Computed values

Crystal  Symmetry  System  Theory  Remark  Result  measured
cadmium metastannate  R3c  (11$\bar{2}$0) surface plane, 11.1-Å-thick slab  DFT (PBEsol)  -  calculated minimum direct energy gap 0.744 eV  bulk CdSnO3 (Pnma): band gap = 3.0 eV (powder)
Cu$_{2}$USi$_{2}$  I4/mmm  -  DFT (PBEsol)  -  unit cell dimension a 3.898 Å; c-axis length 9.944 Å  a = 3.981, c = 9.939 Å (diffraction)
Mg2PdGa3  P63/mmc  -  hybrid DFT (HSE06)  doubtful: it includes the strain energy of another functional's geometry  enthalpy of formation -0.43 eV per atom  -
Co2PtNi8  C2/m  -  DFT (r2SCAN)  -  cell volume per atom 11.0 Å3/atom  -
Rh$_{6}$YSi$_{4}$  P$\bar{6}$m2  substitutional palladium on the rhodium site (4-fold site), 1 out of 18  hybrid DFT (HSE06)  -  electronic DOS in a window of about ±0.4 eV centered on the Fermi energy 0.255 states/eV per atom  -
MgTb  Pm-3m  -  LDA+U  -  electronic DOS in a window of about ±0.2 eV centered on the Fermi energy 3.949 states/eV per atom; mean carrier speed at the Fermi energy 0.769 10⁵ m/s; spin polarisation near the Fermi level -72.37 %; maximum local spin moment 5.974 Bohr magnetons  ordered moment = 7.34 μB (for Tb, 4.2 K, neutron diffraction)
As$_{2}$S$_{2}$O  C2  -  DFT (LDA)  doubtful: it includes the strain energy of another functional's geometry  alloy formation enthalpy from the C2 parent compounds As$_{2}$O$_{3}$ and As$_{2}$S$_{3}$ 86.64 meV/atom  -
CoPd$_{2}$K$_{2}$S$_{4}$  Fmmm  (110) surface plane, 10.5-Å-thick slab  HISS  -  total magnetic moment per atom 0.22 μ_B/atom  -
cobalt(II) selenide  -  ultrathin sheet  hybrid DFT (HSE06)  -  electron work function 4.61 eV  -
Al$_{5}$Cu$_{4}$Rh  P4/m  (110) surface plane, 4.6-Å-thick slab  vdW-DF-C09  doubtful: it includes the strain energy of another functional's geometry  surface formation energy 2.04 J/m²  -
SnCoLa$_{5}$  P4/mmm  neutral cobalt-on-tin antisite, 28-atom simulation cell  DFT (r2SCAN)  -  electronic DOS in a window of about ±0.4 eV centered on the Fermi energy 1.188 states/eV per atom  -
Ni$_{2}$Zr$_{2}$Sc  P4/mbm  (100) surface plane, 7.3-Å-thick slab  DFT (r2SCAN)  -  electronic DOS in a window of about ±0.2 eV centered on the Fermi energy 0.970 states/eV per atom  -
ordered Sn$_{0.5}$Si$_{0.5}$O$_{2}$  P6$_{3}$mc  -  DFT (r2SCAN)  doubtful: the cell and its end members may not have kept one structure  alloy formation enthalpy from the P63/mmc parent compounds SiO$_{2}$ and SnO$_{2}$ 17.28 meV/atom  -
Ir$_{3}$Sc$_{3}$Ge$_{2}$Si  P31m  neutral iridium vacancy, 27-atom simulation cell  rev-vdW-DF2  -  electronic DOS in a window of about ±0.4 eV centered on the Fermi energy 0.428 states/eV per atom  -
IrWNbO$_{9}$  P3  neutral oxygen vacancy (next to 1 Nb and 1 W), 36-atom supercell, elemental reference states  r²SCAN+rVV10  doubtful: it includes the strain energy of another functional's geometry  ΔE$_{f}$ 0.45 eV  -
MnCrY$_{2}$O$_{6}$  P2$_{1}$/c  (010) surface plane, 11.3-Å-thick slab  DFT (PBEsol)  not the ground state  maximum local spin moment 3.219 Bohr magnetons  -
Bi$_{4}$CuCdS$_{8}$  C2/m  -  MACE-MPA-0 (machine-learned potential)  doubtful: the cell and its end members may not have kept one structure  alloy formation enthalpy from the C2/m parent compounds CuBi$_{2}$S$_{4}$ and CdBi$_{2}$S$_{4}$ 6.721 meV/atom  -
FeCaC  -  (100) slab, ~12 Å thick, indexed on the ordered crystal's axes, outermost Ca replaced by Sr  v2-sregTM  -  electron work function 3.02 eV  -
cation-ordered rock-salt lithium orthoniobate  -  substitutional gold on the niobium site, 1 out of 4  HSE12  -  calculated largest E$_{g}$ near the Fermi energy 4.409 eV; calculated gap between the highest occupied and lowest unoccupied levels 4.409 eV  -
ReW$_{3}$S$_{2}$Se$_{6}$  Pm  neutral tungsten vacancy (site 1 of 3), 24-atom simulation cell  optB88-vdW  -  electronic DOS in a window of about ±0.4 eV centered on the Fermi energy 0.470 states/eV per atom  -
ordered Sr$_{0.375}$Ca$_{0.625}$  R$\bar{3}$m  (11$\bar{2}$0) surface plane, 8.0-Å-thick slab  MACE-MPA-0 (machine-learned potential)  -  surface formation energy 0.38 J/m²  -
AgRu$_{5}$Y$_{6}$  Immm  (001) surface plane, 14.3-Å-thick slab  hybrid DFT (HSE06)  -  calculated band gap 0.00 eV  -
thallium astatide  Fm$\bar{3}$m  -  r²SCAN+rVV10+SOC  -  enthalpy of formation -0.42 eV per atom  -
Al$_{3}$Zn$_{5}$La$_{2}$  P$\bar{4}$m2  -  DFT (PBEsol)  -  electronic DOS in a window of about ±0.4 eV centered on the Fermi energy 0.438 states/eV per atom  -
VNb$_{8}$  I4/mmm  substitutional tungsten on the niobium site (14-fold site), W doping level: 12.5%  hybrid DFT (HSE06)  -  electronic DOS in a window of about ±0.4 eV centered on the Fermi energy 1.060 states/eV per atom  -
thallium aluminum molybdate  P$\bar{3}$m1  neutral argon interstitial, 36-atom simulation cell  MS2  -  calculated largest E$_{g}$ near the Fermi energy 4.129 eV; calculated gap between the highest occupied and lowest unoccupied levels 4.129 eV  -
Ni$_{3}$PdSr$_{2}$As$_{4}$  P$\bar{4}$m2  neutral native arsenic interstitial, 30-atom simulation cell  HISS  -  electronic DOS in a window of about ±0.4 eV centered on the Fermi energy 0.330 states/eV per atom  -
TaMo4CN4  P3m1  -  DFT (r2SCAN)  -  electronic DOS in a window of about ±0.4 eV centered on the Fermi energy 0.381 states/eV per atom  -
Ti$_{4}$SiC$_{2}$S  P$\bar{6}$m2  neutral sulfur vacancy, 32-atom supercell, elemental reference states  SevenNet-0 (machine-learned potential)  -  ΔE$_{f}$ 2.63 eV  -
Al$_{3}$Pt  Pnma  (110) surface plane, 7.6-Å-thick slab  DFT (r2SCAN)  -  electronic DOS in a window of about ±0.2 eV centered on the Fermi energy 0.353 states/eV per atom  -
HfSn2Se6  R-3  sheet, 2 layers  HSE06+D3  -  calculated band gap 1.14 eV  -
Ta4NbTe4  I4/m  -  hybrid DFT (HSE06)  doubtful: the cell and its end members may not have kept one structure  alloy formation enthalpy from the I4/m parent compounds Nb$_{5}$Te$_{4}$ and Ta$_{5}$Te$_{4}$ 23.32 meV/atom  -